Calculated properties

TaWCo4 (#164) / rSCAN / near-Fermi-level density of states (DOS, window half-width ≈ 0.4 eV): 1.413 states/eV per atom
Cu2Te2Se (#12) / WC / calculated electronic band gap: 0.0 eV
Ag9Cu (#83) / EAM (force field) / second-order elastic constant C44: 50.93 GPa / ν (Hill average): 0.364 / aggregate compressional wave velocity V_P: 3.877 km/s / polycrystalline transverse sound velocity: 1.793 km/s / elastic Debye temperature θ_D: 235.4 K
BTe (#164) / r²SCAN+D4 / volume per atom: 21 Å3/atom
Tl3AsS3 (#160), -1.6% biaxial strain in the (0001) plane / DFT (PBEsol) (remark: doubtful) / average ε_∞: 11.76 / long-wavelength index of refraction (isotropic average): 3.430
Ni5Si2 (C2/c) / MACE-MPA-0 (machine-learned potential) / volume per atom: 11 Å3/atom
Mn2CdGa (#123) / DFT (PBEsol) / mean nearest-neighbour distance: 2.714 angstrom / lattice parameter a: 3.948 angstrom / length of lattice vector c: 3.724 angstrom / avg. NN distance at the Cd site (12 neighbors): 2.740 angstrom
K2MgCl2I2 (#139), at 1 GPa / DFT (PBEsol) / optical transition energy (median): 7.855 eV
PbWSSe3 (#6) / r²SCAN+rVV10 / volume per atom: 25 Å3/atom
CdAg4As2 (R-3m) / r2SCAN meta-GGA / near-Fermi-level density of states (DOS, window half-width ≈ 0.2 eV): 0.141 states/eV per atom
VCoNiSi3 (#160), +1.5% uniaxial strain along [1-100] / r2SCAN meta-GGA / optical transition energy (median): 2.581 eV / elastic strain energy: 2.553 meV/atom / applied uniaxial stress (σ > 0 for tension): 4.178 GPa
Ni7Ge (#187), +2.4% biaxial strain in the (0001) plane / r2SCAN meta-GGA (remark: doubtful) / elastic strain energy: 13.28 meV/atom / average in-plane normal stress (+ tensile, − compressive): 7.970 GPa
K2H2Te (C2/c) / GW (G₀W₀@r²SCAN) / calculated electronic band gap: 5.3 eV
carbon dioxide-III, +1.5% biaxial strain in the (010) plane / HSE06+D3 / volume per atom: 15 Å3/atom; vs measured: unstrained CO2 (Pa-3): volume = 14.82 Å³/atom (150 K, diffraction)
TaAlW2Mo2 (#139) / HSE06 hybrid DFT / calculated electronic band gap: 0.0 eV
PuRh3 (#221), +3.6% biaxial strain in the (111) plane, other dimensions held / HSE06 hybrid DFT (remark: doubtful: the cells may be in different spin or electronic states, so their differences needn't come from the stated change) / near-Fermi-level density of states (DOS, window half-width ≈ 0.2 eV): 0.835 states/eV per atom / average band velocity magnitude at E_F: 3.974 10⁵ m/s / elastic strain energy: -29.67 meV/atom / average in-plane normal stress (+ tensile, − compressive): 13.07 GPa
C14H8Fe2N6O4S4 (#2), at 8 GPa / rVV10 / harmonic mean of the directional hole effective masses: 1.882 mₑ / largest atomic spin magnetic moment: 0.949 μB
Hf6ZnBi2 (#189) / WC / near-Fermi-level density of states (DOS, window half-width ≈ 0.2 eV): 0.431 states/eV per atom
CoNi2CuSn4 (#156), +3.38% shear strain between [0001] and [11-20] / HSE06 hybrid DFT / near-Fermi-level density of states (DOS, window half-width ≈ 0.2 eV): 0.416 states/eV per atom / elastic strain energy: 4.626 meV/atom / τ: 2.517 GPa
IrGe (#186) / SCAN (remark: doubtful: it includes the strain energy of another functional's geometry) / E − E(Pnma): 564.6 meV/atom
Rb3TaS4 (#217) / r2SCAN meta-GGA / volume per atom: 33 Å3/atom
Mg2SeS (#26) / GW (G₀W₀@PBEsol) / threshold energy for strong absorption (10 per micrometer): 5.590 eV / R(589 nm): 11.70 % / refractive index at a wavelength of 589 nm: 2.040 / k (589 nm): 0.000 / refractive index at a wavelength of 193 nm: 3.115 / k (193 nm): 1.056
copper monoxide (#64), +0.75% shear strain between [010] and [100] / r²SCAN+rVV10 / mean nearest-neighbour distance: 1.962 angstrom / shortest O nearest-neighbour distance: 1.962 angstrom / maximum first-shell O–neighbour separation r_max: 1.965 angstrom
Zr2OsCo (#166) / PBEsol+DMFT (remark: not the ground state) / calculated electronic band gap: 0.0 eV